First-principles data

According to r2SCAN+rVV10, ZrPdS$_4$ (#10) (+2.4% biaxial strain in the (100) plane) has an energy relative to the unstrained structure of 9.872 meV/atom and an average in-plane stress (tensile positive) of 3.149 GPa.
At the SevenNet-l3i5 (machine-learned potential) level, GaAlAs$_2$ (#156) (P3m1 order with 17% unlike pairs) shows a ΔH$_f$ of -0.4 eV/atom.
At the SevenNet-l3i5 (machine-learned potential) level, Li$_2$Zn$_2$GaSb (#6) (-1.2% biaxial strain in the (001) plane) shows a volume of 18 Å³/atom.
At the DFT-PBEsol level, Pt$_3$NiAl$_4$ (#146) (-2.4% biaxial strain in the (0001) plane) shows an energy relative to the unstrained structure of 16.84 meV/atom and an average in-plane stress (tensile positive) of -8.293 GPa.
At the DFT-PBE level, TiTaNbC$_3$ (#164) (P-3m1 order with 33% unlike pairs) shows a volumetric mass density of 9.081 g/cc, an avg. NN distance r$_{NN}$ of 2.211 Å, a unit cell dimension a of 3.138 Å and a c lattice constant of 15.34 Å.
At the DFT (r2SCAN) level, Rh$_5$B$_4$ (#194) shows a volume of 11 Å³/atom. Measurements on it find a volume of 10.72 Å³/atom (diffraction).
At the GFN1-xTB (tight binding) level, CSi3 (Fmm2) shows a volume of 17 Å³/atom.
According to DFT-PBE, hexagonal yttrium orthoaluminate (#194) has a CBM effective mass of 0.40 m_e.
According to DFT-PBE, a 2D form of HfMoSe4 (hafnium molybdenum selenide) has a workfunction of 5.7 eV.
At the WC level, PtPdSn$_8$ (#21) shows an electronic DOS in a window of about ±0.2 eV centered on the Fermi energy of 0.347 states/eV per atom.
According to DFT-PBEsol, Ba3B2N4 (P212121) (+0.8% biaxial strain in the (001) plane) has an energy relative to the unstrained structure of 0.665 meV/atom and an average in-plane stress (tensile positive) of 0.699 GPa.
At the PET-OMAD-S (machine-learned potential) level, InGa$_3$Al$_2$P$_6$ (#115) shows a ΔH$_f$ of -0.4 eV/atom.
According to optB88-vdW, AlB$_2$N$_3$ (#36) has a CBM effective mass of 0.91 m_e.
According to HSE06@PBE, CdZn$_2$S$_3$ (#156) (+3% uniaxial strain along [11-20], other dimensions held) has a calculated smallest direct gap of 2.273 eV.
According to DFT-PBEsol, NbTi$_3$Si$_4$ (#47) has an electronic DOS in a window of about ±0.2 eV centered on the Fermi energy of 0.552 states/eV per atom.
According to CHGNet 0.3.0 (machine-learned potential), ScTaPb$_2$Ge$_2$ (#5) (+4.5% biaxial strain in the (100) plane) has an energy relative to the unstrained structure of 24.15 meV/atom and an average in-plane stress (tensile positive) of 3.489 GPa.